Simulation summary

ScAlN$_2$ (I4$_1$/amd, No. 141), -4.5% (110) biaxial strain, out-of-plane dimension fixed
functional: GGA-PBEsol
calculated smallest direct gap: 0.492 eV

antiperovskite Co$_4$N
functional: r²SCAN
volume: 10.2 Å³/atom

WCu$_2$ (P6/mmm, No. 191)
functional: MACE-MPA-0 (machine-learned potential)
energy of formation: 0.33 eV/atom

YGa (Cmcm, No. 63)
functional: rev-vdW-DF2
volume: 23.8 Å³/atom
experimental value: volume = 23.79 Å³/atom (diffraction)

SrInAs (P3m1, No. 156)
functional: LDA
mean electron mass: 0.20 m_e

TaVIr2O8 (Immm), +0.5% biaxial strain in the (001) plane
functional: GGA-PBEsol
lowest optical phonon at the zone centre (negative if imaginary): 42.03 cm⁻¹

TiWCAs (P-6m2)
functional: optB88-vdW
volume: 13.5 Å³/atom

AuCuAl$_2$Se$_4$ (I$\bar{4}$, No. 82), shear strain of +3.38% between the [100] and [001] directions
functional: GGA-PBEsol
remark: without LO-TO splitting
top optical phonon: 360 cm-1